First-principles data

A random alloy of RuSi0.891Ge0.109 (P213) was studied in r²SCAN, where its V/N equals 13 Å^3/atom. A randomly substituted solid solution of Ba2LaRu0.75Bi0.25O6 (P-1, triclinic) was studied in r²SCAN, where its V/N equals 16 Å^3/atom. Within r2SCAN+rVV10, a randomly substituted solid solution of Mn0.25Cd0.75Se (P63mc, hexagonal) is found to have a V/N of 27 Å^3/atom. Within r²SCAN, a random alloy of Mo0.5W1.5B (I4/mcm) (remark: The cell didn't keep the structure that is given, since the atoms of one kind of site moved 0.16 Å together, so its values are those of a distorted form) is found to have a V/N of 12 Å^3/atom. Within r²SCAN, a randomly substituted solid solution of SrRu0.25Hf0.75O3 (I4/mcm, tetragonal) (remark: The cell didn't keep the structure that is given, since the atoms of one kind of site moved 0.27 Å together, so its values are those of a distorted form) is found to have a V/N of 13 Å^3/atom. Within r²SCAN, Mg2Co2AgZn5 (P4/mbm, tetragonal) is found to have a V/N of 15 Å^3/atom. A randomly substituted solid solution of ZrN0.267C0.733 (Fm-3m, cubic) was studied in r²SCAN, where its V/N equals 13 Å^3/atom. A random alloy of BaZr0.905Sn0.095O3 (Pm-3m) was studied in r²SCAN, where its V/N equals 15 Å^3/atom. Within r2SCAN+rVV10, In(TeO3)Br (P21/c) is found to have a V/N of 17 Å^3/atom. A randomly substituted solid solution of Zn0.5Ni0.5CO3 (R-3c, rhombohedral) was studied in r2SCAN+U, where its V/N equals 9 Å^3/atom. Experiment gives CsHgF3 (Pm-3m) a volume of 19.09 Å³/atom (diffraction). cubic perovskite CsHgF3 was studied in r²SCAN, where its V/N equals 19 Å^3/atom. A randomly substituted solid solution of W0.103Mo0.897S2 (R3m, rhombohedral) was studied in r2SCAN+rVV10, where its V/N equals 18 Å^3/atom. Within r2SCAN+rVV10, CdZn2Te3 (Cc, monoclinic) is found to have a V/N of 30 Å^3/atom. Within r2SCAN+rVV10, Pr3CBr5 (P-1, triclinic) is found to have a V/N of 31 Å^3/atom. A randomly substituted solid solution of Y0.75La0.25ScO3 (Pnma, orthorhombic) was studied in r²SCAN, where its V/N equals 13 Å^3/atom. Within r2SCAN+U, a randomly substituted solid solution of Sr0.875Ca0.125V4O9 (P4/n, tetragonal) is found to have a V/N of 13 Å^3/atom. Within r²SCAN, a randomly substituted solid solution of Ti5Si0.75Ga2.25 (P63/mcm, hexagonal) is found to have a V/N of 16 Å^3/atom. A randomly substituted solid solution of Pr0.5Y0.5VO3 (Pnma, orthorhombic) was studied in r2SCAN+U, where its V/N equals 12 Å^3/atom. Within r2SCAN+rVV10, TlScP2S7 (C2, monoclinic) is found to have a V/N of 24 Å^3/atom. When Ag2F5 (P-1) is measured, the volume is 13.96 Å³/atom (diffraction). Within r²SCAN, Ag2F5 (P-1, triclinic) is found to have a V/N of 14 Å^3/atom. Within r²SCAN, a random alloy of Cu2CdSiSe0.417S3.583 (Pmn21) is found to have a V/N of 19 Å^3/atom. Within r2SCAN+U, a random alloy of BiFe0.75Al0.25O3 (R3c) is found to have a V/N of 12 Å^3/atom. Within r2SCAN+U, MnSb2O4 (P42/mbc, tetragonal) is found to have a V/N of 16 Å^3/atom. Within r²SCAN, a random alloy of Ag0.633Cu0.367GaO2 (R-3m) is found to have a V/N of 12 Å^3/atom.